{"formula": "ordered CdS0.75Se0.25", "sg": "Amm2, #38", "case": "+1.5% [010] uniaxial strain", "xc": "HSE06", "theoretical minimum direct energy gap [eV]": 1.772}
{"formula": "Li3SbO4 (lithium orthoantimonate)", "sg": "I4/mmm, #139", "xc": "vdW-DF-cx", "V/N [Å³ per atom]": 9.5, "observed": "Li3SbO4 (P2/c): volume 9.49 Å³/atom (293 K, diffraction)"}